Computed values

Crystal  Symmetry  Theory  Result  lab value
L12 LuPt3  #221  DFT-PBEsol  density 19.34 g/cm³; mean nearest-neighbour (NN) spacing 2.847 Å; lattice parameter along the a axis 4.027 Å; average nearest-neighbor distance at the 12-coordinate Lu site 2.847 Å  a = 4.027 Å (diffraction)
Nb2TiVSe8  #12  DFT-PBEsol  average DOS within approximately ±0.4 eV of the Fermi level 0.604 states/eV per atom; spin polarization near E_F 25.50 %  -
ilmenite-type lithium metaniobate  -  SevenNet-l3i5+D3(BJ) (machine-learned potential)  relative energy E_rel (reference: R-3c structure) -4.61 meV atom⁻¹  -
LiIn3As2Se2  #115  DFT (r2SCAN)  cell volume per atom 27.3 Å³/atom  -